Computed values

SnAg3Au3In5 (P3m1) | hybrid DFT (HSE06) (remark: doubtful) | density of states within about 0.4 eV of the Fermi level: 0.371 states/eV per atom
LaCe5IrSe2 (Amm2) | MACE-MPA-0 (machine-learned potential) | volume: 25.5 Å³ per atom
hexagonal strontium nickelate (P63/mmc), at 9 GPa | vdW-DF | volume: 11.8 Å³ per atom
YCo2Zn (Pmma) | DFT-PBEsol | net moment: 0.52 μB per atom
Ag2GeS3 (Cc) | DFT-PBEsol | lattice constant a: 6.702 Å | lattice constant b: 12.10 Å | lattice constant c: 6.663 Å | density: 4.937 g/cm³ | mean distance to the nearest neighbour: 2.308 Å | β of the conventional cell: 106.8 ° [measured: Ag2GeS3 (orthorhombic, Cmc21): density 4.828 g/cm³ (calculated from lattice parameters, X-ray)]
NaMg2AlSeS3 (Cm), (010) biaxial strain, ε_∥ = +2%, ε_⊥ = 0 | DFT-PBEsol | energy relative to the unstrained cell: 5.101 meV/atom | mean in-plane stress, positive in tension: 1.824 GPa
tetragonal double perovskite strontium zinc tungstate | DFT (r2SCAN) | median energy of the optical transitions: 8.149 eV
Li3NbO4 (trilithium niobate) (I-42m), at the lattice parameters of Li3VO4 | r2SCAN-L (remark: doubtful) | mean electron mass: 3.34 electron masses
spinel zinc gallium oxide (Fd-3m), +1.6% uniaxial deformation along [001], cell otherwise fixed | vdW-DF3-opt1 (remark: doubtful) | hole mass (harmonic mean over directions): 1.649 m_e
Sn4Zn3PbSe2Te6 (Pm) | PET-OMAD-S (machine-learned potential) | volume: 28.8 Å³ per atom
LaFBr2 (P63/mmc) | HSE06+D3 | density: 4.815 g/cm³ | mean distance to the nearest neighbour: 2.774 Å | lattice constant a: 4.207 Å | lattice constant c: 14.30 Å | mean distance from the Br site to its 6 nearest neighbours: 3.118 Å
Mg3Cd2ZnO6 (P3m1) | DFT-PBEsol | volume: 13.3 Å³ per atom
Y2ScInN4 (C2/m) | DFT-PBEsol | volume: 13.1 Å³ per atom
Mg2GdLi (I4/mmm) | PET-OMat-S (machine-learned potential) (remark: doubtful) | energy of formation: 0.02 eV per atom
In7P2As3Sb2 (R3m) | TM (remark: doubtful: it includes the strain energy of another functional's geometry) | energy of formation: -0.09 eV per atom
PbCdSn4S6 (P2/m), at 4 GPa | DFT (r2SCAN) | lattice constant a: 7.005 Å | lattice constant b: 4.021 Å | lattice constant c: 9.744 Å | density: 5.971 g/cm³ | mean distance to the nearest neighbour: 2.789 Å | shortest distance from S to its first shell of neighbours: 2.742 Å
Ta7Rh6 (R-3m) | DFT-PBEsol | energy of formation: -0.43 eV per atom
PtNiGe2 (Pm), (100) biaxial strain, ε = +1.2% | DFT (r2SCAN) | volume: 15.1 Å³ per atom
ordered In0.6Al0.4P (C2/m), (001) biaxial strain, ε = +2.4% | hybrid DFT (HSE06) | calculated band gap: 0.00 eV [measured: In0.6Al0.4P (alloy, P63mc): band gap 2.23 eV (nanostructure, 300 K, photoluminescence)]
Rb2AgRuF6 (Fm-3m) | DFT (r2SCAN) | energy of formation: -2.24 eV per atom
Ca4P2HBr (R-3m) | PET-OMat-S+D3(BJ) (machine-learned potential) | energy of formation: -1.30 eV per atom
In8Pb2AsP3 (Pm) | DFT-PBEsol | calculated band gap: 0.00 eV
La4In5O13 (Pbam) | DFT-PBEsol | density of states within about 0.4 eV of the Fermi level: 0.106 states/eV per atom | shear modulus (Hill average): 53.88 GPa | Young's modulus (Hill average): 143.7 GPa | Poisson's ratio (Hill average): 0.333 | longitudinal speed of sound in a polycrystal: 5.473 km/s | transverse speed of sound in a polycrystal: 2.736 km/s
NaCl-type indium monophosphide | DFT-PBEsol | volume: 20.2 Å³ per atom [measured: InP (F-43m): volume 25.41 Å³/atom (diffraction)]